First-principles data

Formula & Space group & System & Functional & Remark & net magnetic moment μ [μB/atom] & observed \\
\hline
Ta2Fe3Co & - & (10-10) film, about 12 Å thick (on the ordered crystal's own axes), with Mo for the outermost Fe & HSE03 & doubtful: the cells may be in different spin or electronic states, so their differences needn't come from the stated change & 1.38 & - \\
tetragonal FeNi4 & I4/m & - & DFT-PBEsol & - & 1.02 & Fe0.2Ni0.8 (alloy, Fm-3m): saturation moment per atom 1.06 μB (magnetization below 5 K) \\
Pt2NiAg & R-3m & (11-20) surface, 5.5 Å film & HISS & - & 0.50 & - \\
tetragonal OsO2Cl2 & I4/mmm & nanosheet, 3 monolayers & PBEsol+SOC & doubtful & 0.02 & - \\
orthorhombic MnFe7(100) surface & Cmmm & 4.2 Å thick film & DFT-r2SCAN & - & 3.15 & - \\
hexagonal CoNi3(11-20) surface & P-6m2 & 7.4 Å thick film & DFT-r2SCAN & - & 1.03 & - \\
hexagonal BaMn3As3(0001) surface & P63/m & 10.2 Å thick film & DFT-PBEsol & - & 0.13 & - \\
tetragonal FeCo4(110) surface & I4/m & 13.2 Å thick film & DFT-HSE06 & - & 2.24 & - \\
Co4Pd8Ni3Pt & R3m & - & DFT-PBEsol & - & 0.77 & - \\
orthorhombic FeAl(001) surface & Imma & 8.2 Å thick film & DFT-HSE06 & doubtful: the cells may be in different spin or electronic states, so their differences needn't come from the stated change & 1.35 & - \\
α-Sr2VO4(100) surface & - & 7.6 Å thick film & r²SCAN+rVV10 & - & 0.14 & - \\
monoclinic CoPd2(001) surface & C2/m & 17.8 Å thick film & vdW-DF2 & - & 0.86 & - \\
monoclinic AgNiO2(100) surface & C2/m & 10.4 Å thick film & DFT-PBEsol & - & 0.15 & - \\
orthorhombic Fe2PdAl2B2(100) surface & Cmmm & 4.3 Å thick film & HISS & - & 0.79 & - \\
K2NiF4 & I4/mmm & (001) surface, 13.0 Å film & sX-LDA & not the ground state & 0.29 & - \\
rhombohedral Mn2AuN & R-3m & - & DFT (LDA) & - & 1.09 & - \\
cubic Fe3Si & Fm-3m & - & DFT-PBEsol & - & 1.18 & saturation moment per atom 1.27 μB (D0_3, 6.5 K, bulk, prepared at 800 C) \\
rhombohedral La2NiTiO6(11-20) surface & R-3 & 11.1 Å thick film & DFT-PBEsol & not the ground state & 0.20 & - \\
tetragonal NpIr2Si2 & P4/nmm & - & PBEsol+SOC & not the ground state & 0.58 & - \\
cubic Ti4SnTe8(001) surface & F-43m & 5.6 Å thick film & HSEsol & - & 0.15 & - \\
tetragonal CrGeO4 & I41md & - & r²SCAN+rVV10 & - & 0.33 & - \\
hexagonal VS(11-20) surface & P-6m2 & 6.2 Å thick film & PBEsol+SOC & - & 0.41 & - \\
hexagonal Sc3Ti3FeBiSb & P-6 & - & DFT-PBEsol & - & 0.24 & - \\
trigonal SrCuO6I(11-20) surface & P312 & 5.1 Å thick film & HISS & - & 0.00 & - \\
GdF3 & Pnma & (010) surface, 10.4 Å film & DFT-PBEsol & - & 1.75 & - \\
ScTiCo2 & Fm-3m & - & DFT-PBEsol & - & 0.22 & - \\
rhombohedral CuPtF6 & R-3 & - & DFT-PBEsol & - & 0.12 & - \\
monoclinic Na3ErCl6(010) surface & P21/c & 3.6 Å thick film & DFT-HSE06 & - & 0.30 & - \\
W4Mn & I4/m & (100) surface, 10.3 Å film & DFT-r2SCAN & - & 0.57 & - \\
tetragonal MnNi6Cd & P4/mmm & - & DFT-r2SCAN & - & 0.83 & - \\
Co6Pd & I4/mmm & (100) surface, 5.1 Å film & DFT-r2SCAN & - & 1.72 & - \\
rutile MoO2 & P42/mnm & - & HISS & - & 0.67 & - \\